{"compound": "titanium orthosilicate", "space_group": "I4̄", "system": "-1% biaxial strain in the (001) plane", "method": "GGA-PBEsol", "lattice constant a [Å]": 5.535, "lattice constant c [Å]": 8.026, "density [g/cm³]": 1.890, "mean distance to the nearest neighbour [Å]": 1.653, "shortest distance from O to its first shell of neighbours [Å]": 1.624, "longest distance from O to its first shell of neighbours [Å]": 1.794}
{"compound": "ordered Cd₀.₄Zn₀.₆O", "space_group": "Cm", "system": "-1.2% uniaxial strain along [100]", "method": "HSE", "lattice constant a [Å]": 11.11, "lattice constant b [Å]": 3.350, "lattice constant c [Å]": 8.263, "density [g/cm³]": 6.196, "mean distance to the nearest neighbour [Å]": 2.012, "shortest distance from Zn to its first shell of neighbours [Å]": 1.959}
{"compound": "ScGaAl2N4", "space_group": "Pm", "system": "-1.5% biaxial strain in the (100) plane", "method": "r²SCAN", "lattice constant a [Å]": 5.146, "lattice constant b [Å]": 3.175, "lattice constant c [Å]": 5.580, "density [g/cm³]": 4.092, "mean distance to the nearest neighbour [Å]": 1.904, "shortest distance from N to its first shell of neighbours [Å]": 1.838}
{"compound": "ZrBe₅", "space_group": "P6/mmm", "method": "r²SCAN", "lattice constant a [Å]": 4.564, "lattice constant c [Å]": 3.462, "density [g/cm³]": 3.625, "mean distance to the nearest neighbour [Å]": 2.252, "measured": "a = 4.564, c = 3.485 Å (CaCu5 type), density = 3.598 g/cm³ (X-ray density)"}
{"compound": "ScNa₂F₅", "space_group": "Immm", "system": "at 6 GPa", "method": "HSE", "lattice constant a [Å]": 3.903, "lattice constant b [Å]": 5.314, "lattice constant c [Å]": 10.15, "density [g/cm³]": 2.932, "mean distance to the nearest neighbour [Å]": 2.045, "mean distance from the Na site to its 9 nearest neighbours [Å]": 2.636}
{"compound": "cesium hexachloroniobate(V)", "space_group": "R3̄", "system": "at 8 GPa", "method": "r²SCAN", "lattice constant a [Å]": 8.770, "lattice constant c [Å]": 8.213, "density [g/cm³]": 3.994, "mean distance to the nearest neighbour [Å]": 2.459}
{"compound": "In2IClBr4", "space_group": "P1", "method": "r²SCAN+D3(BJ)", "lattice constant a [Å]": 6.683, "lattice constant b [Å]": 6.817, "lattice constant c [Å]": 6.860, "density [g/cm³]": 4.553, "mean distance to the nearest neighbour [Å]": 2.665}
{"compound": "Ga₆InP₇", "space_group": "R3m", "system": "-2% biaxial strain in the (0001) plane", "method": "HSE", "lattice constant a [Å]": 3.828, "lattice constant c [Å]": 67.80, "density [g/cm³]": 4.343, "mean distance to the nearest neighbour [Å]": 2.359, "shortest distance from In to its first shell of neighbours [Å]": 2.452, "longest distance from In to its first shell of neighbours [Å]": 2.539}
{"compound": "AgTlTe", "space_group": "Pnma", "method": "r²SCAN", "lattice constant a [Å]": 8.796, "lattice constant b [Å]": 4.910, "lattice constant c [Å]": 7.917, "density [g/cm³]": 8.545, "mean distance to the nearest neighbour [Å]": 2.998, "shortest distance from Ag to another atom [Å]": 2.812, "measured": "a = 8.754, b = 4.854, c = 7.75 Å (diffraction, on the paper's own axes)"}
{"compound": "OsBa₂H₆", "space_group": "Fm3̄m", "method": "r²SCAN", "lattice constant a [Å]": 8.057, "density [g/cm³]": 5.981, "mean distance to the nearest neighbour [Å]": 1.983, "mean distance from Ba to its 12 nearest neighbours [Å]": 2.862}
{"compound": "Pt2SSeTe2", "space_group": "Cm", "method": "r²SCAN+rVV10", "lattice constant a [Å]": 6.694, "lattice constant b [Å]": 3.865, "lattice constant c [Å]": 10.11, "density [g/cm³]": 9.601, "mean distance to the nearest neighbour [Å]": 2.574, "mean distance from Se to its 3 nearest neighbours [Å]": 2.573}
{"compound": "α-tin", "space_group": "Fd3̄m", "system": "+1% biaxial strain in the (111) plane", "method": "r²SCAN", "lattice constant a [Å]": 6.600, "density [g/cm³]": 5.487, "mean distance to the nearest neighbour [Å]": 2.848, "shortest distance from Sn to its first shell of neighbours [Å]": 2.848, "longest distance from Sn to its first shell of neighbours [Å]": 2.861, "strain normal to the (111) plane [%]": -0.574, "measured": "unstrained Sn (cubic (FCC lattice), Fd-3m): a = 6.491 Å; unstrained Sn (grey, diamond, Fd-3m): density = 5.75 g/cm³ (298 K)"}